First-principles data

When AgCl [P63mc] is calculated with DFT-LDA (remark: without LO-TO splitting), the highest Γ-point phonon frequency is 224 1/cm. In experiments on AgCl (Fm-3m), the highest zone-centre phonon is 119 cm⁻¹ (25 K, far-infrared reflection).
When Mo3SSe3Te2 [P3m1] (in the unit cell of Zr3SSe3Te2) is calculated with r2SCAN+SOC (remark: doubtful: the run may have ended in a false, metastable or unconverged electronic or spin state), the magnetic moment is 0.0 μ_B/atom.